La2UTc2 in P4/mbm, no. 127 was studied in r²SCAN+rVV10, where its density equals 10.34 g/cm³, its energy above competing phases equals 213 meV/atom, its cohesive energy equals 5.49 eV/atom and its states at Fermi level equals 1.02 per eV per atom.
chalcopyrite ZnGeSb2 was studied in r²SCAN+rVV10, where its formation energy equals -0.03 eV/atom.
Within r2SCAN, BaZnOTe in Cmcm, no. 63 is found to have a shear modulus of 29 GPa and a Young's modulus of 72 GPa.
SbSiTe3 in R-3 was studied in r2SCAN, where its electronic permittivity equals 15.65.
Within derived from AMSET without the carriers' screening of phonons (r²SCAN's bands fitted to HSE06's, with spin-orbit coupling), and from the phonons' Boltzmann equation (r²SCAN), ZnHfN2 in P3m1 is found to have a peak figure of merit with electrons at 600 K for the lattice scaled from 300 K of 0.316.
ErZnAl in P6_3/mmc, no. 194 was studied in r2SCAN, where its ratio of the second-greatest to the greatest of the three principal plasma energies equals 1, its share of sunlight that a flat surface absorbs equals 43 %, its transmittance of daylight through a film 200 nm thick equals 0.00 %, its plasmonic quality −ε1/ε2 at 555 nm equals 0.19, its reflectance at 555 nm equals 44 % and its contrast of the reflectance between polarisations at 555 nm equals 20 points.
When Li2WO4 (C2/c) is measured, the volume is 10.36 Å³/atom (diffraction). Li2WO4 in Fd-3m, no. 227 was studied in r²SCAN+U, where its volume equals 10.8 Å³/atom.
Experimentally, Ge (Fd-3m) has a refractive index of 4 (rounded). alpha-Ge was studied in r²SCAN, of the electrons alone, at long wavelengths, where its birefringence equals 0.000 and its refractive index equals 4.185.
Li2SiOS2 in Cmc21 was studied in HSE06+D3, where its computed least direct gap equals 5.01 eV, its density equals 2.18 g/cm³ and its energy above competing phases equals 35 meV/atom.
In experiments on LiGaSe2 (Pna21), the band gap is 3.13 eV (295 K, optical transmittance) and the density is 4.24 g/cm³ (single crystal, calculated from X-ray cell). β-NaFeO2-type LiGaSe2 was studied in HSE06, where its computed least direct gap equals 3.19 eV, its density equals 4.15 g/cm³ and its energy above competing phases equals -85 meV/atom.
Within r2SCAN, Sc2OSe2 in Pnma, no. 62 is found to have a density of 4.68 g/cm³, an energy above competing phases of 60 meV/atom and a cohesive energy of 5.73 eV/atom.
Within r2SCAN, MgIn2Te4 in I-4, no. 82 is found to have a shear modulus of 14 GPa and a Young's modulus of 35 GPa.